DFT results

As2Te3, 2D sheet, +2.4% biaxial strain in its plane
functional: GLLB-SC
orientationally averaged effective hole mass (harmonic average): 0.377 m_0

orthorhombic Sn2Mg3CdO8 (Imm2), +0.75% shear strain between [010] and [100]
functional: PBEsol
remark: doubtful
orientationally averaged effective hole mass (harmonic average): 2.273 m_0

rhombohedral GeSb2S4 (R3m), +0.5% uniaxial strain along [0001]
functional: r²SCAN+rVV10
remark: doubtful: the gap is so narrow that the bands may be inverted
orientationally averaged effective hole mass (harmonic average): 1.413 m_0

TlMnF3 (Pm-3m), +2.25% uniaxial strain along [001]
functional: PBEsol+U
remark: doubtful
orientationally averaged effective hole mass (harmonic average): 3.318 m_0

rhombohedral AsSbSeTe2 (R3m)
functional: LDA
remark: doubtful: the gap is so narrow that the bands may be inverted
orientationally averaged effective hole mass (harmonic average): 0.117 m_0

tetragonal V4BaCs2O12 (P4/mmm)
functional: PBE+U
orientationally averaged effective hole mass (harmonic average): 2.778 m_0

monoclinic Ga2InYN4 (P2/m)
functional: PBEsol
remark: doubtful: the gap is so narrow that the bands may be inverted
orientationally averaged effective hole mass (harmonic average): 0.510 m_0

monoclinic Cu2H2OS (Pm)
functional: PBEsol+U
orientationally averaged effective hole mass (harmonic average): 0.556 m_0

trigonal GaInSeS (P3m1), at 4 GPa
functional: r²SCAN+D4
orientationally averaged effective hole mass (harmonic average): 0.292 m_0

orthorhombic Ti2LuNaO6 (Amm2)
functional: AM05
orientationally averaged effective hole mass (harmonic average): 1.530 m_0

tetragonal MnO2 (P42nm), -2% biaxial strain in the (001) plane
functional: PBE
orientationally averaged effective hole mass (harmonic average): 2.089 m_0
maximum atom-resolved spin moment: 2.507 μ_B
average in-plane stress (tensile positive): -7.853 GPa
lab value: unstrained MnO2 (P42/mnm): ordered moment 2.34 μB (for Mn)

orthorhombic ordered W0.25Mo0.75Te2 (Pmm2)
functional: TASK
remark: doubtful
orientationally averaged effective hole mass (harmonic average): 0.658 m_0

hexagonal SnC (P63mc), +2% biaxial strain in the (0001) plane
functional: LDA
orientationally averaged effective hole mass (harmonic average): 0.197 m_0

CaZn3O4 (Amm2), +1% biaxial strain in the (010) plane
functional: r2SCAN
orientationally averaged effective hole mass (harmonic average): 0.822 m_0
E_strain: 1.620 meV atom⁻¹
average in-plane stress (tensile positive): 1.909 GPa

trigonal ZnMg5O6 (P31m), +0.75% shear strain between [11-20] and [0001]
functional: PBEsol
orientationally averaged effective hole mass (harmonic average): 1.001 m_0

monoclinic In6P5As (Cm), +1% uniaxial strain along [001]
functional: PBEsol
orientationally averaged effective hole mass (harmonic average): 0.081 m_0
E_strain: 0.588 meV atom⁻¹
σ (uniaxial, tension positive): 0.863 GPa